Crystal & Symmetry & System & Method & Remark & Result & experiment \\
\hline
ordered W0.25Mo0.75S0.75Se1.25 & P3m1 & +4.5% shear strain between [0001] and [1-100] & PBE & doubtful: the gap is so narrow that the bands may be inverted & reciprocal of the direction-averaged inverse hole effective mass 1.111 m_e & - \\
AlB3N4 & Pmm2 & at 2 GPa & HSE06@PBE & - & calculated bandgap 3.66 eV & - \\
ordered Hg0.5Zn0.5Te & P3m1 & - & SevenNet-l3i5 (machine-learned potential) & without LO-TO splitting & maximum zone-center phonon frequency (no LO-TO splitting) 149 cm-1 & - \\
TiO2 & P4_2nm & - & MACE-MPA-0 (machine-learned potential) & - & volume 10.7 Å3/atom & TiO2 (P42/mnm): volume 10.40 Å³/atom (diffraction) \\